At the r²SCAN level, SrCdS2O8 (R-3, No. 148) shows a bulk modulus of 65 GPa.
According to PET-OMAD-S (machine-learned potential), K3Nb2S11 (C2/c, No. 15) has a volume per atom of 25.8 A^3/atom. In the lab, K3Nb2S11 (C2/c) shows a volume of 26.06 Å³/atom (diffraction).
According to HSE, Zr3Nb3Ir2 (Pmm2) has a calculated band gap Eg of 0.00 eV.
At the GGA-PBEsol level, Co3Ni (R-3m, No. 166) (+3% biaxial strain parallel to (0001)) shows a net spin moment of 1.43 μB per atom.
According to r²SCAN, PtS2 (Pnnm) has a crystallographic density Dx of 7.972 g/cc, an avg. NN distance rNN of 2.392 Å, a lattice constant a of 5.336 Å, a length of lattice vector b of 5.510 Å, a lattice parameter c of 3.673 Å and a mean Pt-site bond distance (CN = 6) of 2.402 Å. Experimentally, PtS2 (hexagonal, P-3m1) has a density of 7.85 g/cm³ (298 K).
At the HISS level, DyNbO4 (C2/c, No. 15) shows a net spin moment of 0.83 μB per atom.
According to HSE, CaSnS2 (P4/nmm, No. 129) (initialized as orthorhombic Pmn2_1) has a calculated band gap Eg of 0.87 eV.
According to r²SCAN, Hf2CrNi (P4/mmm) (on the lattice of Hf2CrPt) has a calculated band gap Eg of 0.00 eV.
At the GGA-PBEsol level, CsAuF6 (R-3, No. 148) shows a ΔHf of -1.48 eV atom⁻¹.
At the r²SCAN level, Pb3Nb2O8 (R-3m, No. 166) shows a calculated smallest direct gap of 3.665 eV.
According to r²SCAN, BiSbO4 (Cmc21) has a volume per atom of 13.3 A^3/atom. When BiSbO4 (C2/c) is measured, the volume is 12.86 Å³/atom (293 K, diffraction).
According to GGA-PBEsol, Ca2HfFeO6 (Fm-3m, No. 225) has a ΔHf of -2.71 eV atom⁻¹.
According to rMS-RPBEl, a 2D sheet of Sn2SeTe (with the lattice vectors of Ge2SeTe) has a density of states within about 0.2 eV of the Fermi energy of 0.090 states/eV per atom.
At the vdW-DF-cx level, W2PdPtNi2 (P4mm) shows a density of states within about 0.2 eV of the Fermi energy of 0.875 states/eV per atom.
According to r²SCAN, RbGeBi (P63mc) has an elastic stiffness constant C44 of 14.07 GPa, a polycrystalline Poisson's ratio ν (Hill average) of 0.250, an aggregate compressional wave velocity VP of 2.838 km s⁻¹, a S-wave velocity of the polycrystalline material of 1.638 km s⁻¹ and a ΘD (elastic) of 163.4 K.
At the r²SCAN+D3(BJ) level, In2TeSe (P3m1, No. 156) shows a ΔHf of -0.54 eV atom⁻¹.
At the r²SCAN level, Ni8Zn (I4/mmm) shows a volume per atom of 10.7 A^3/atom.
According to HSE, La3In2Ga (P-3m1, No. 164) has a calculated band gap Eg of 0.00 eV.
According to AM05, BaLa2O2 (I4/mmm, No. 139) (+3% biaxial strain parallel to (110), zero out-of-plane strain) (remark: doubtful: it relaxed to a cell whose proportions differ from the given one's by over 8%) has a density of states within about 0.2 eV of the Fermi energy of 1.062 states/eV per atom, an energy relative to the unstrained structure of 9.903 meV atom⁻¹ and a mean in-plane normal stress in the tension-positive convention of 1.833 GPa.
According to SG4, Zn2GeO4 (I-42d, No. 122) has a volume per atom of 12.1 A^3/atom. Measurements on Zn2GeO4 (R-3) find a volume of 13.41 Å³/atom (diffraction).
According to HSE, beta-MoSi2 (+1.5% uniaxial deformation along [0001]) has a volume per atom of 13.3 A^3/atom. Experiment gives unstrained MoSi2 (I4/mmm) a volume of 13.42 Å³/atom (diffraction).
At the r²SCAN level, LaY2RhPd2Al3 (Amm2, No. 38) (+3% strain along [001], no Poisson relaxation) shows an avg. NN distance rNN of 2.769 Å, a shortest La–neighbor distance in the first coordination shell of 3.015 Å and a distance from La to its farthest first-shell neighbor of 3.430 Å.
At the SevenNet-l3i5 (machine-learned potential) level, ScTa3 (Fm-3m) shows a volume per atom of 19.0 A^3/atom.
At the GGA-PBEsol level, Ti5Pt4NiGe5 (R3m) (at 3 GPa) shows a reciprocal of the direction-averaged inverse hole effective mass of 0.812 m₀.
At the CHGNet 0.3.0 (machine-learned potential) level, hexagonal HfB2 (remark: without LO-TO splitting) shows an ω_max(Γ) of 768 cm⁻¹.
At the GGA-PBEsol level, InCuFe2S4 (I-42m) (on the lattice of InCuFe2Se4) shows a net spin moment of 0.00 μB per atom.
According to r²SCAN, InAl2As2Sb (Cm) has a bulk modulus of 62 GPa.
According to GW (G0W0 from r²SCAN), KAuSe2 (P4/mbm, No. 127) has a calculated band gap Eg of 1.98 eV.
According to TM, Ga7N3As4 (R3m) has a density of states within about 0.4 eV of the Fermi energy of 0.070 states/eV per atom.
At the r²SCAN level, gray tin (Sn) shows a density of states within about 0.2 eV of the Fermi energy of 0.030 states/eV per atom, a Voigt–Reuss–Hill shear modulus of 25.33 GPa, a Hill-averaged Young's modulus of 63.45 GPa, an elastic stiffness constant C11 of 66.53 GPa, an elastic stiffness constant C12 of 30.79 GPa and an elastic stiffness constant C44 of 32.01 GPa. As measured, it has a C11 of 69 GPa (inelastic neutron scattering), a C12 of 29 GPa (diamond) and a C44 of 36.2 GPa (inelastic neutron scattering). As measured, Sn (I41/amd) has a shear modulus of 18 GPa. As measured, Sn (tetragonal, I41/amd) has a Young's modulus of 54.3 GPa (polycrystal).
At the r²SCAN level, a 2D sheet of CdI2 (remark: doubtful) shows a reciprocal of the direction-averaged inverse hole effective mass of 0.732 m₀.
According to r²SCAN, Na2MgBr2Cl2 (I4/mmm, No. 139) has a volume per atom of 26.0 A^3/atom.